Calculated properties

Q: What does MS2 give for Sr3ScNbO7 (space group I4mm)?
A: The calculated minimum direct energy gap is 0.783 eV.

Q: What does rev-vdW-DF2 give for orthorhombic Al1 B5 N6 (space group Amm2) (at 2 GPa)?
A: The average volume per atom is 9.4 Å3/atom.

Task: estimate the HSE06@PBE result for rhombohedral F12 Li1 Na1 Sb2 (space group R-3m).
Answer: calculated minimum direct energy gap 7.176 eV

Task: estimate the PET-MAD-S 1.6+D3(BJ) (machine-learned potential) result for orthorhombic Cd3 Pb2 S4 Se1 (space group Imm2) (-0.75% biaxial strain in the (001) plane).
Answer: average volume per atom 29.2 Å3/atom

Q: What does PET-OMAD-S (machine-learned potential) give for orthorhombic Pb1 S1 Sn1 Te1 (space group Pmmn)?
A: The enthalpy of formation is -0.40 eV per atom.

Task: estimate the GGA-PBEsol result for ZrGe (space group Cmcm).
Answer: theoretical density 6.540 g/cc, mean nearest-neighbour (NN) spacing 2.756 Å, a-axis lattice constant 3.767 Å, b lattice parameter 6.496 Å, length of lattice vector c 6.800 Å and average distance from the Zr site to its 10 nearest neighbors 3.085 Å

Task: estimate the PET-OMat-S (machine-learned potential) result for monoclinic S3 Se1 Sn2 (space group Cm) (Cm order with 42% unlike pairs) (remark: doubtful: it includes the strain energy of another functional's geometry).
Answer: enthalpy of formation -0.35 eV per atom

Q: What does LDA give for hexagonal Pd2 Si1 (space group P63/mmc)?
A: The theoretical density is 9.800 g/cc, the mean nearest-neighbour (NN) spacing is 2.509 Å, the a-axis lattice constant is 4.131 Å, the length of lattice vector c is 5.523 Å and the mean radius of the first coordination shell around the palladium site is 2.712 Å.
As measured, Pd2 Si1 (hexagonal) has a density of 9.462 g/cm³ (large cell with 96 formula units, X-ray density).

Q: What does LDA give for rhombohedral C2 Si1 Zr1 (space group R3m) (remark: doubtful: it includes the strain energy of another functional's geometry)?
A: The enthalpy of formation is 0.04 eV per atom.

Q: What does LDA give for trigonal Cr1 Re2 (space group P-3m1) (+2.4% biaxial strain in the (10-10) plane)?
A: The electronic density of states near the Fermi level (within about 0.2 eV) is 1.069 states/eV per atom, the total energy per atom referenced to zero strain is 25.75 meV per atom and the mean biaxial stress (tension positive) is 11.83 GPa.

Task: estimate the r²SCAN result for rutile-type TaO2.
Answer: electronic density of states near the Fermi level (within about 0.2 eV) 0.411 states/eV per atom

Task: estimate the PBE+D3(BJ) result for VW2NbS8 (space group Pmm2) (-0.8% biaxial strain in the (010) plane).
Answer: magnetic moment 0.09 μB per atom

Q: What does PET-OMat-S (machine-learned potential) give for rhombohedral Cd1 K2 O6 Se2 (space group R-3m) (-0.5% biaxial strain in the (0001) plane)?
A: The average volume per atom is 17.0 Å3/atom.
Experiment gives unstrained Cd1 K2 O6 Se2 (R-3m) a volume of 16.14 Å³/atom (298 K, diffraction).

Task: estimate the GGA-PBEsol result for monoclinic Ni1 Pd2 Pt1 Si4 (space group Pm) (-1% uniaxial strain along [100]).
Answer: average volume per atom 13.9 Å3/atom

Q: What does GGA-PBE give for CsRbH2 (space group P4/mmm)?
A: The average volume per atom is 30.7 Å3/atom.

Task: estimate the GGA-PBE result for orthorhombic Hf1 O8 Ti3 (space group Immm).
Answer: average volume per atom 11.2 Å3/atom

Q: What does GGA-PBEsol give for SrCdRuO4 (space group I4mm)?
A: The calculated E_gap is 0.00 eV.

Task: estimate the MACE-MPA-0 (machine-learned potential) result for monoclinic C1 N3 Ti4 (space group C2/m) (+2% biaxial strain in the (010) plane, other dimensions held).
Answer: total energy per atom referenced to zero strain 14.83 meV per atom and mean biaxial stress (tension positive) 11.71 GPa

Q: What does GGA-PBEsol give for Te4Se5 (space group P1) (-0.75% biaxial strain in the (100) plane)?
A: The a-axis lattice constant is 6.906 Å, the b lattice parameter is 6.830 Å, the length of lattice vector c is 6.832 Å, the theoretical density is 6.101 g/cc, the mean nearest-neighbour (NN) spacing is 2.604 Å and the shortest Te–neighbor distance in the first coordination shell is 2.662 Å.

Q: What does CHGNet 0.3.0 (machine-learned potential) give for A15 Nb3Sb (-3.6% biaxial strain in the (001) plane, other dimensions held) (remark: without LO-TO splitting)?
A: The highest-frequency Γ mode without LO–TO splitting is 213 cm-1.
Measurements on unstrained Nb3Sb (Pm-3n) find a highest zone-centre phonon of 264.6 cm⁻¹ (single crystal, 33 K, Raman scattering).

Task: estimate the vdW-DF result for hcp Al (space group P63/mmc).
Answer: average volume per atom 17.4 Å3/atom
Experimentally, Al (Fm-3m) has a volume of 16.60 Å³/atom (diffraction).

Q: What does revPBE give for CoNiPBr (space group P3m1)?
A: The mean magnitude of the group velocity on the Fermi surface is 2.560 10⁵ m/s and the largest atomic spin magnetic moment is 1.959 μ_B.

Q: What does GGA-PBEsol give for Au2CuSn3 (space group C2/m) (-2% uniaxial strain along [010]) (remark: doubtful)?
A: The total energy per atom referenced to zero strain is 0.861 meV per atom.

Q: What does GGA-PBE give for YTaO4 (space group P21) (+2.4% biaxial strain in the (001) plane) (remark: doubtful: it includes the strain energy of another functional's geometry)?
A: The total energy per atom referenced to zero strain is 1.797 meV per atom.

Q: What does GGA-PBEsol give for monoclinic Al4 Li1 Na3 O8 (space group C2)?
A: The theoretical density is 2.664 g/cc, the mean nearest-neighbour (NN) spacing is 1.869 Å, the a-axis lattice constant is 7.613 Å, the b lattice parameter is 7.393 Å, the length of lattice vector c is 6.908 Å and the lattice angle β of the conventional cell is 90.02 deg.

Task: estimate the HSE06@PBE result for rhombohedral Al1 Ga2 In1 O6 (space group R3) (+1.5% biaxial strain in the (0001) plane, other dimensions held).
Answer: calculated E_gap 3.69 eV

Q: What does GW (G₀W₀@PBE) give for zinc-blende BP (space group F-43m)?
A: The calculated E_gap is 1.95 eV.
In the lab, it shows a band gap of 2.0 eV (298 K).

Task: estimate the rev-vdW-DF2 result for trigonal Ga1 Ge2 Sb1 Te5 (space group P3m1) (at 4 GPa).
Answer: calculated E_gap 0.00 eV

Q: What does PET-OMat-S (machine-learned potential) give for orthorhombic Cd1 Mg1 O3 Sn1 (space group Pmm2) (at 12 GPa)?
A: The average volume per atom is 12.4 Å3/atom.

Q: What does GGA-PBE give for monoclinic Co2 Ni1 Ru1 Si8 (space group Cm) (+1.5% shear strain between [010] and [001])?
A: The mean nearest-neighbour (NN) spacing is 2.327 Å, the shortest Ni–neighbor distance in the first coordination shell is 2.346 Å and the distance from nickel to the furthest atom in its first coordination sphere is 2.394 Å.

Q: What does GGA-PBEsol give for hexagonal Ca1 O4 Se1 (space group P6222)?
A: The enthalpy of formation is -1.71 eV per atom.
In the lab, Ca1 O4 Se1 (phase not stated) shows a formation enthalpy of -265.25 kcal/mol, or -1.9171 eV/atom (298 K).

Q: What does LDA give for trigonal Hf3 S1 Se5 (space group P3m1)?
A: The calculated E_gap is 0.22 eV.